DFT results

## BaZr(AsO4)2 in C2/m, (201) surface
r2SCAN+rVV10 results
IP: 6.82 eV

## AuAg₇Pd₄ in P1, no. 1
r2SCAN+rVV10 results
shear modulus of elasticity: 44 GPa
Young's modulus (Y): 119 GPa

## MnMg₃Te₄ in I-42m, no. 121
r2SCAN+rVV10 results
cell volume per atom: 32.8 Å³/atom

## Bi₆Ca₄O₁₃ in Amm2, no. 38
HSE06 results
calculated Eg: 2.97 eV
experimental value: band gap 2.82 eV (powder, diffuse reflectance)

## AlFeMn₂(1 1 2) slab in Imm2, no. 44
RPBE results
E_ads(N) from RPBE: -0.97 eV

## tau-Co₂₀Ti₃B₆(1 1 1) slab
r2SCAN results
r2SCAN molecular adsorption energy of H₂O: -1.19 eV

## CaSb₄Te₇ in P-3m1, no. 164
r2SCAN results
heat of formation: -0.41 eV/atom

## GeSiS₄ in I-4, no. 82
HSE06 results
calculated minimum vertical gap between the valence and conduction bands: 3.83 eV
calculated electronic band gap Eg with SOC included: 3.63 eV
density: 2.69 g/cc
energy above the convex hull of competing phases: 38 meV per atom

## Mg3CdSe4 in Pmn21, (110) surface
r2SCAN results
surface energy γ: 0.46 J/m²

## In3PSe2S in Cm, (100) surface
r2SCAN+rVV10 results
surface energy γ: 0.56 J/m²

## molybdenum(III) oxide in P4/mbm, no. 127
r2SCAN results
cell volume per atom: 13.4 Å³/atom

## Th₄AuSe₃ in I4/mmm, no. 139
r2SCAN+rVV10 results
shear modulus of elasticity: 42 GPa
Young's modulus (Y): 112 GPa

## Pd₂CaAsP in I4/mmm, no. 139
r2SCAN results
density: 6.61 g/cc
energy above the convex hull of competing phases: 48 meV per atom
E_coh: 4.13 eV/atom
electronic DOS g(EF): 0.39 per eV per atom

## Mn₃Li₄Cl₁₀ in Cm, no. 8
r2SCAN+U+rVV10 results
remark: with most of the surface rearranged
elongation of the equilibrium crystal shape: 1.11
Wulff shape flatness: 1.24
equilibrium morphology sphericity: 0.90

## Ni₂ScGe₃(1 1 4) slab in I4/mmm, no. 139, ISPIN = 1
r2SCAN results
surface energy γ: 1.26 J/m²

## double perovskite Sr2AlTaO6 in Fm-3m
HSE06 results
calculated minimum vertical gap between the valence and conduction bands: 5.23 eV

## Cs2NaAlP2 in Ibam, (010) surface
HSE06, as a correction to r2SCAN+rVV10 results
IP_HSE06: 1.67 eV
depth of the HSE06 conduction band edge below the vacuum level at the most stable surface: -0.59 eV

## α-tin
r2SCAN+rVV10 results
density: 5.66 g/cc
E_coh: 3.47 eV/atom
electronic DOS g(EF): 0.013 per eV per atom
experimental value: density 5.75 g/cm³ (gray tin), cohesive energy 72.2 kcal/mol (α (grey tin), heat of sublimation)

## RuFe₁₅P₆₄ in C2, no. 5
r2SCAN results
shear modulus of elasticity: 130 GPa
Young's modulus (Y): 301 GPa

## eulytite (bismuth orthosilicate)
HSE06 results
net spin moment: 0.00 μB/atom

## Be₂MgSe₃ in Cc, no. 9
DD-RSH-CAM with spin-orbit coupling results
offset of the lowest direct gap above the band gap calculated with DD-RSH-CAM: 0.42 eV

## SrAg2GeS4 in I222
r2SCAN results
high-frequency dielectric constant ε∞ (r2SCAN): 6.08

## Sn₂CuPt(11-20) slab in P-3m1, no. 164
r2SCAN results
work function Φ: 4.59 eV

## Ca4ZnO5 in R-3m
an estimate of Ce³⁺'s light (PBEsol ΔSCF and a learned potential's force constants) results
estimated Ce³⁺ Stokes shift: 0.26 eV
estimated PL linewidth of each Ce(III) doublet component at T = 300 K: 220 meV